First-principles data

Nb (niobium) / PBEsol / volume: 17 Å³ per atom; vs experiment: volume 17.98 Å³/atom (diffraction)
Ir3Ni3Cd8 [C2/m] / PBE / volume: 18 Å³ per atom
PbBiFeTiO6 [Imm2] / PET-OMat-S (machine-learned potential) / volume: 14 Å³ per atom
ordered Sn₀.₂₅Si₀.₇₅ [Fmm2, no. 42], [001] axis strained uniaxially by +1% / PET-MAD-S 1.6 (machine-learned potential) / volume: 25 Å³ per atom